Calculated properties

hexagonal Mg-Rh compound MgRh₅ in No. 189, lattice parameters set to MgCu₅ values
functional: DFT-r2SCAN
theoretical band-gap energy: 0.00 eV

ZrAgSn in I4mm, on the lattice of ZrAgAl
functional: DFT-HSE06
theoretical band-gap energy: 0.00 eV

monoclinic Fe-Co-Pt compound FeCo₃Pt₂ in No. 10
functional: DFT-HSE06
theoretical band-gap energy: 0.00 eV

orthorhombic Fr₂Mn₂BrCl₅ in No. 38, +1.6% strain applied along the [100] axis
functional: RS-DDH
remark: not the ground state
theoretical band-gap energy: 5.76 eV

CS2 in Cmce, at 3 GPa
functional: GLLB-SC
theoretical band-gap energy: 4.01 eV

Ta4VCN4 in P3m1
functional: rSCAN
theoretical band-gap energy: 0.00 eV

WTa2Mo3 in Cmm2
functional: DFT-HSE06
theoretical band-gap energy: 0.00 eV

spinel Sc₂CdSe₄
functional: DFT-HSE06
theoretical band-gap energy: 1.40 eV

orthorhombic rubidium silver gallium fluoride (RbAgGaF₅) in No. 47
functional: DFT-HSE06
theoretical band-gap energy: 5.13 eV

BaSr4N2Te2 in C2/m
functional: PBEsol0
theoretical band-gap energy: 2.21 eV

RbAlO2 in I-42d
functional: M06-SX
theoretical band-gap energy: 6.02 eV

CsMgBeCl5 in P1
functional: LDA+SOC
theoretical band-gap energy: 4.94 eV

monoclinic Ba₄Mg₂Sb₃As in No. 8
functional: PBEsol+D3
theoretical band-gap energy: 0.61 eV

monoclinic magnesium zinc cadmium telluride (Mg₂ZnCdTe₄) in No. 6, under biaxial strain of -2.4% in the (001) plane
functional: DFT-HSE06
theoretical band-gap energy: 2.42 eV

monoclinic lead tin sulfide (Pb₃SnS₄) in No. 12
functional: BEEF-vdW
theoretical band-gap energy: 0.45 eV

cubic Li₂RuZnC₆N₆ in No. 225
functional: revPBE0
theoretical band-gap energy: 4.56 eV

monoclinic BiSb₃Se₆ in No. 6
functional: PBE0-1/3
theoretical band-gap energy: 1.20 eV

Ga3B2P5 in Imm2
functional: DFT-HSE06
theoretical band-gap energy: 1.49 eV

SrNbNO2 in I4cm
functional: r2SCAN0
theoretical band-gap energy: 3.79 eV
measured: SrNbNO2 (alloy, I4/mcm): band gap 1.9 eV (optical absorption edge)

tetragonal Nb-Rh compound NbRh in No. 123, applied [100]–[001] shear of +1.2%
functional: SCAN
theoretical band-gap energy: 0.00 eV
measured: unstrained NbRh (L1_0, P4/mmm): band gap 0 eV (a metal, no gap)

tetragonal cadmium zinc sulfide (CdZn₂S₃) in No. 119, (001) biaxial strain, ε∥ = +3%, ε⊥ = 0
functional: GW (G0W0 from PBE)
theoretical band-gap energy: 2.42 eV

hexagonal Cu-Mg-Al compound Cu₆MgAl in No. 187, lattice parameters set to Cu₆ZnAl values
functional: HISS
theoretical band-gap energy: 0.00 eV

NbVPd2 in P4/mmm, on the lattice of TaNbPd2
functional: DFT-HSE06
theoretical band-gap energy: 0.00 eV

BaPtAl2 in R-3m
functional: DFT-HSE06
theoretical band-gap energy: 0.00 eV